GaB2NP2 (P3m1) by LDA -> volume 11.6 Å³ per atom
Nb3Se2Te4 (P3m1), at 1 GPa by r2SCAN+rVV10 -> volume 25.5 Å³ per atom
BaInGa3 (I-4m2), +2% biaxial strain in the (001) plane by r²SCAN -> volume 24.8 Å³ per atom
Li2AgAuTiS4 (I222) by PET-OMAD-S+D3(BJ) (machine-learned potential) -> volume 18.4 Å³ per atom
Mg3S2SeTe3Zn3 (Cm, #8) by r²SCAN -> volume 26.4 Å³ per atom
CuSbSe (Pmn2_1, #31) by rev-vdW-DF2 -> volume 21.5 Å³ per atom
Co3Pt (Pm-3m) by r2SCAN+rVV10 -> volume 12.1 Å³ per atom
ordered BaZn1.5Cd0.5O3 (C2, #5) by r2SCAN+D3(BJ)-ATM -> volume 13.9 Å³ per atom
AgBaBi (P-6m2, #187) by r²SCAN -> volume 33.9 Å³ per atom; vs measured: AgBaBi (P63/mmc): volume 32.17 Å³/atom (293 K, diffraction)
epsilon-Ag3Sn (Pmmn, #59), +0.75% uniaxial deformation along [010] by r2SCAN+SOC -> volume 18.8 Å³ per atom; vs measured: unstrained Ag3Sn (Pmmn): volume 18.49 Å³/atom (diffraction)
YScV2O8 (I-4), -1.5% biaxial strain in the (001) plane by PET-MAD-S 1.6 (machine-learned potential) -> volume 11.0 Å³ per atom
WFe3 (Pm-3m) by MACE-MPA-0 (machine-learned potential) -> volume 11.6 Å³ per atom
cubic spinel Ge3N4 by PET-OMat-S (machine-learned potential) -> volume 10.2 Å³ per atom
Au2RbSbSe4 (I222, #23), P = 1.5 GPa by PBEsol -> volume 28.1 Å³ per atom
AgIn3Sb2Te2 (P-4m2, #115), under biaxial strain of +3% in the (001) plane by PET-OMAD-S+D3(BJ) (machine-learned potential) -> volume 33.1 Å³ per atom
tetragonal YNbO4 (I41/a), +2.4% biaxial strain in the (001) plane by r²SCAN -> volume 12.8 Å³ per atom; vs measured: unstrained YNbO4 (C2/c): volume 12.22 Å³/atom (diffraction)